According to PET-OMat-S (machine-learned potential), In4Al4AsN7 in P3m1 has a G_H of 55.11 GPa, a Hill-averaged Young's modulus of 144.1 GPa, a second-order elastic constant C11 of 199.9 GPa, a second-order elastic constant C12 of 85.85 GPa, a second-order elastic constant C13 of 77.14 GPa and a second-order elastic constant C33 of 243.9 GPa.

According to PET-OMat-S+D3(BJ) (machine-learned potential), In3GaSe3S in Pm has a G_H of 16.53 GPa, a Hill-averaged Young's modulus of 41.85 GPa, a maximum zone-centre phonon frequency ω_max of the modelled cell of 282.4 1/cm and an energy of mixing ΔE_mix (reference states: In3GaSe4 and In3GaS4, both in space group Pm) of 0.112 meV/atom.

At the DFT (PBEsol) level, WZrCu2O6 in R-3 shows a G_H of 50.44 GPa, a Hill-averaged Young's modulus of 140.6 GPa, a second-order elastic constant C11 of 337.7 GPa, a second-order elastic constant C12 of 205.1 GPa and a second-order elastic constant C13 of 171.4 GPa.

According to DFT (PBEsol), AuPtBa2As2 in P-6m2 has a G_H of 32.61 GPa, a Hill-averaged Young's modulus of 84.27 GPa, a second-order elastic constant C11 of 137.3 GPa, a second-order elastic constant C12 of 70.97 GPa, a second-order elastic constant C13 of 32.92 GPa and a second-order elastic constant C33 of 88.97 GPa.

At the MACE-MPA-0 (machine-learned potential) level, In6ZrSr in P4/mmm shows a G_H of 25.98 GPa, a Hill-averaged Young's modulus of 66.92 GPa, a second-order elastic constant C11 of 79.84 GPa, a second-order elastic constant C12 of 42.23 GPa, a second-order elastic constant C13 of 37.87 GPa and a second-order elastic constant C33 of 78.30 GPa.

According to MACE-MPA-0 (machine-learned potential), MnFeNi in P3m1 has a G_H of 74.08 GPa, a Hill-averaged Young's modulus of 186.5 GPa, a second-order elastic constant C11 of 245.1 GPa, a second-order elastic constant C12 of 84.85 GPa, a second-order elastic constant C13 of 49.30 GPa and a second-order elastic constant C33 of 302.7 GPa. As measured, MnFeNi (alloy, Fm-3m) has a shear modulus of 76.1 GPa (293 K).

At the DFT (PBE) level, ordered HgS0.5Se0.5 in P3m1 (remark: doubtful) shows a G_H of 13.65 GPa, a Hill-averaged Young's modulus of 37.27 GPa, a second-order elastic constant C11 of 64.93 GPa, a second-order elastic constant C12 of 40.59 GPa, a second-order elastic constant C13 of 31.67 GPa and a second-order elastic constant C33 of 77.18 GPa.

At the PET-OMat-S (machine-learned potential) level, Ga3In3P5Sb in Pm shows a G_H of 33.47 GPa, a Hill-averaged Young's modulus of 84.43 GPa, a maximum zone-centre phonon frequency ω_max of the modelled cell of 325.5 1/cm, a Poisson's ratio (Voigt–Reuss–Hill average) of 0.261, an empirical Vickers hardness estimate of 5.053 GPa and a polycrystalline longitudinal sound velocity of 4.750 km/s.